DFT results

With DFT (PBE), we obtain for orthorhombic FeS2 (under uniaxial strain of -0.8% in the [001] direction) (remark: without LO-TO splitting) a top optical phonon of 464 cm⁻¹. When unstrained FeS2 (Pnnm) is measured, the highest zone-centre phonon is 455 cm⁻¹ (Raman scattering).

Calculations on GaAlNP (R3m) (under 5 GPa) with DFT (PBEsol) (remark: without LO-TO splitting) yield a top optical phonon of 561 cm⁻¹.